tetragonal TaCo2Cu (space group P4/mmm, no. 123); SG4; volume: 12 Å^3/atom
TiTa3 (space group C2/m); DFT-HSE06; volume: 18 Å^3/atom
trigonal GaAl3As3Sb (space group P3m1, no. 156), -1.2% biaxial strain in the (0001) plane; DFT-PBEsol; volume: 24 Å^3/atom
hexagonal Ga4PN3 (space group P63mc, no. 186); DFT-r2SCAN; volume: 13 Å^3/atom
rhombohedral InGa3AsP3 (space group R3m, no. 160); HSE12; theoretical direct gap E_g,dir: 1.915 eV
tetragonal NaAgPo (space group P4/nmm, no. 129); DFT-PBEsol; volume: 26 Å^3/atom
Ba2SrSO6 (space group Fm-3m); DFT-HSE06; theoretical direct gap E_g,dir: 5.551 eV
tetragonal VRuCo2 (space group P4/mmm, no. 123); DFT-PBEsol; θ_D from the mean sound velocity: 583.0 K
rhombohedral molybdenum triboride (space group R-3m, no. 166); DFT-r2SCAN; DOS near E_F (about ±0.2 eV): 0.117 states/eV per atom; G_H: 233.2 GPa; polycrystalline Young's modulus (Hill): 547.3 GPa; stiffness matrix element C11: 626.8 GPa; stiffness matrix element C12: 101.4 GPa; stiffness matrix element C13: 160.9 GPa
Ti4O2PSe (space group P-6m2); DFT (LDA) (remark: doubtful: it includes the strain energy of another functional's geometry); enthalpy of formation: -1.9 eV per atom
tetragonal TiNbMoZn (space group P4mm, no. 99); DFT-r2SCAN; DOS near E_F (about ±0.2 eV): 0.815 states/eV per atom; mean Fermi velocity ⟨v_F⟩: 2.865 10⁵ m/s; polarization-averaged intraband plasma energy: 4.154 eV; unscreened plasma energy in the basal plane: 4.248 eV; free-carrier plasma energy in the c direction: 3.960 eV; direction-averaged ρλ: 11.25 10⁻¹⁶ Ω m²
layered lithium chromium oxide (space group R-3m, no. 166); DFT-HSE06; volume: 9 Å^3/atom [experiment: volume = 8.76 Å³/atom (diffraction)]
ZnF2 (space group R-3m); DD-RSH-CAM; theoretical direct gap E_g,dir: 10.53 eV [experiment: ZnF2 (P42/mnm): band gap = 7.0 eV]
tetragonal NbSiAs (space group P4/nmm, no. 129), -1% biaxial strain in the (110) plane; r2SCAN+rVV10; DOS near E_F (about ±0.2 eV): 0.180 states/eV per atom; energy difference ΔE with respect to the unstrained lattice: 4.447 meV/atom; average of the two in-plane principal stresses (tension taken as positive): -4.285 GPa
trigonal RbLaPbF6 (space group P3, no. 143); DFT (LDA); orientationally averaged electronic relative permittivity ε_r,∞: 2.941; direction-averaged n(0): 1.715; birefringence (n_e − n_o): 0.030
monoclinic MgZn3Hg2S5Se (space group Cm, no. 8); PET-OMAD-S (machine-learned potential); enthalpy of formation: -0.7 eV per atom
RbK3Na2P2 (space group P3m1); DFT-PBEsol; stiffness matrix element C13: 9.79 GPa; stiffness matrix element C33: 25.62 GPa; stiffness matrix element C44: 10.36 GPa; Poisson's ratio ν_H in the Hill approximation: 0.246; polycrystalline P-wave velocity: 3.906 km/s; transverse wave speed c_T in a polycrystalline solid: 2.268 km/s
monoclinic Cd2Hg4SeS5 (space group Cm, no. 8); GW (G0W0@r2SCAN); theoretical E_gap: 0.6 eV
K2BeGeTe4 (space group I-4), +2% biaxial strain in the (001) plane; DFT (LDA); energy difference ΔE with respect to the unstrained lattice: 3.827 meV/atom; average of the two in-plane principal stresses (tension taken as positive): 0.999 GPa
orthorhombic K2NaLiTeSe (space group I212121, no. 24); DFT-HSE06; theoretical E_gap: 3.1 eV
monoclinic Rb3KI8 (space group Cm, no. 8); DFT-PBEsol (remark: doubtful); directionally averaged hole effective mass (harmonic mean): 0.228 m_0
tetragonal Nb4VCrMn6 (space group I4/mmm, no. 139); MACE-MPA-0 (machine-learned potential); transverse wave speed c_T in a polycrystalline solid: 2.809 km/s; θ_D from the mean sound velocity: 394.3 K
orthorhombic InAlBAs3 (space group Pmn21, no. 31); DFT (LDA) (remark: doubtful: the gap is so narrow that the bands may be inverted); m_e*: 0.36 m_0
tetragonal tungsten oxytetrachloride (space group I4, no. 79), -1% biaxial strain in the (001) plane; DFT (LDA); volume: 20 Å^3/atom [experiment: unstrained WOCl4 (I4): volume = 23.94 Å³/atom (diffraction)]